Formula, Space group, System, Method, Remark, Result, lab value
ilmenite FeO3Ti, -, "(10-11) slab, 8.3 Å thick", DFT (r2SCAN), -, maximum local spin moment 3.419 Bohr magnetons, -
Ga3Lu, #221, -, DFT (r2SCAN), doubtful, "near-Fermi-level density of states (DOS, window half-width ≈ 0.2 eV) 0.364 states/eV per atom", -
AlB2N3, #119, "(100) slab, 4.1 Å thick", DFT (PBEsol), -, VBM depth below vacuum 5.29 eV, -
BiFe2LaO6, #146, "Ti_Fe defect (site 2 of 2), 25% Ti substitution", DFT (PBEsol), -, "near-Fermi-level density of states (DOS, window half-width ≈ 0.4 eV) 0.352 states/eV per atom; spin polarization near the Fermi level -95.27 %; total spin magnetic moment of the cell 10 Bohr magnetons; maximum local spin moment 3.604 Bohr magnetons", -
MnNiTe2, #164, "(10-10) slab, 10.5 Å thick", WC, -, "near-Fermi-level density of states (DOS, window half-width ≈ 0.2 eV) 0.555 states/eV per atom; spin polarization near the Fermi level 19.23 %; maximum local spin moment 4.089 Bohr magnetons", -
C3GeSi4, #215, -, WC, doubtful, "near-Fermi-level density of states (DOS, window half-width ≈ 0.4 eV) 0.099 states/eV per atom", -
AlV, #187, "(11-20) slab, 4.1 Å thick", DFT (PBEsol), -, surface energy per unit area 1.96 J/m^2, -
MoO12Re3, #229, "Va_O^{0} defect (next to 1 Mo and 1 Re), 32-atom cell, μi = μi(pure element)", DFT (LDA), -, ΔEf 4.19 eV, -
VSe2, P-3m1, "Cl substituting for Se, under +1.5% of biaxial strain in the (0001) plane, 1 in 16", PBE+D3(BJ), -, cell length a 3.342 angstrom; unit-cell edge length c 5.953 angstrom; average bond length at the dopant site (3 nearest neighbors) 2.488 angstrom; atomic volume change ΔΩ/Ω0 0.641 %, -
CdInAlO4, Imma, "Tl substituting for Cd, 1 in 4", SevenNet-0 (machine-learned potential), -, ΔE_sub 1.32 eV, -
O9Pb3Ti2Zr, #8, "Cl_O defect (site 3 of 6), 1 of 18 replaced", RPBE, doubtful: it includes the strain energy of another functional's geometry, ΔE_sub 2.80 eV, -
silver metagermanate, #59, "(100) slab, 9.1 Å thick", DFT (r2SCAN), -, calculated energy band gap 0.20 eV, bulk Ag2GeO3 (phase not stated): band gap 1.8 eV
RbKHgO2, Cmcm, -, DFT (PBE), doubtful: it includes the strain energy of another functional's geometry, formation energy referenced to the I4/mmm phases of K2HgO2 and Rb2HgO2 7.586 meV atom⁻¹, -
Al2O5Si, #63, "(001) slab, 4.5 Å thick", DFT (PBE), doubtful: it includes the strain energy of another functional's geometry, surface energy per unit area 1.79 J/m^2, -
Mg3O4Pb, #107, -, DFT (LDA), -, average volume per atom 15.9 Å³ per atom, -
Ge2NbTi, #38, -, DFT (PBEsol), -, "near-Fermi-level density of states (DOS, window half-width ≈ 0.4 eV) 0.597 states/eV per atom", -
CdH2O2, #164, "isolated sheet, thickness 1 layer", HSE06@PBE, -, calculated energy band gap 3.89 eV, "CdH2O2 (P-3m1): band gap 4.45 eV (nanostructure, 40 nm, optical absorption)"
Ir2Ni, -, "thin (0001)-oriented layer, approximately 13 Å thick, {111} in cubic notation, with ruthenium replacing the outermost iridium", LDA (VWN), doubtful, magnetic moment 0.00 μB/atom, -
Ag2AlInSe4, #82, "(100) slab, 12.0 Å thick", HSE06@PBE, -, VBM depth below vacuum 6.40 eV, -
CIn2S, #156, "(11-20) slab, 5.7 Å thick", DFT (PBEsol), -, electron affinity (EA) 4.57 eV, -
pyrochlore Mn2O7Y2, -, "Va_Mn^{0} defect, 44 atoms/cell", DFT (PBEsol), -, total spin magnetic moment of the cell 17 Bohr magnetons; maximum local spin moment 2.271 Bohr magnetons, -
BGaSb2, #160, "(11-20) slab, 8.0 Å thick", DFT (PBEsol), -, ⟨dNN⟩ 2.352 angstrom; distance between the top and bottom atomic planes of the slab 7.201 angstrom; minimum atomic pair distance r_min 2.244 angstrom, -
Mo3CrN4, P-3m1, -, SevenNet-l3i5 (machine-learned potential), -, lowest zone-centre optic mode frequency (negative when imaginary) -47.93 1/cm, -
AsK4PZn, #160, "(11-20) slab, 5.6 Å thick", DFT (PBEsol), -, VBM depth below vacuum 2.11 eV, -
I2SSb2Se, #26, -, PBE+D3, -, hole effective mass (harmonic mean over directions) 0.709 m₀; formation energy referenced to the Pnma phases of SbSeI and SbSI 3.790 meV atom⁻¹, -
Hf4IrSi8Ti2Zr, #6, -, optB88-vdW, -, "near-Fermi-level density of states (DOS, window half-width ≈ 0.4 eV) 0.434 states/eV per atom", -
tetragonal barium tungstate, -, "Va_Ba^{0} defect, 24 atoms/cell", LDA+U, "doubtful: the moment doesn't fit the electron count, so bands are partly filled on this k-mesh", total spin magnetic moment of the cell 0.793 Bohr magnetons; maximum local spin moment 0.079 Bohr magnetons, -
CoGe6NiRu, #156, "(11-20) slab, 6.1 Å thick", DFT (PBE), -, surface energy per unit area 0.93 J/m^2, -
B4ReV, #187, "Va_B^{0} defect (site 1 of 2), 24-atom cell, μi = μi(pure element)", DFT (PBEsol), -, ΔEf 3.37 eV, -
2H-tungsten ditelluride, -, "isolated sheet, thickness 1 layer", DFT (LDA), -, electron affinity (EA) 3.94 eV, -
ZrTiO4, I-4m2, -, DFT (PBEsol), -, "⟨ε∞⟩ 5.576; n_avg (long-wavelength limit, mean over directions) 2.361; Δn (ne − no) -0.152", "ZrTiO4 (Pbcn): refractive index 2.2 (film, at 500 nm)"
rock-salt germanium carbide, #225, -, DFT (PBE), -, average volume per atom 10.5 Å³ per atom, -